Simulation summary

Th2COF2 (space group P2/m) by HSE06 -> calculated min. direct gap 2.44 eV
Ge1 Te1 Zr1 (space group P4/nmm, no. 129) by r2SCAN+rVV10 -> volume 23 Å³/atom [experiment: volume 21.42 Å³/atom (diffraction)]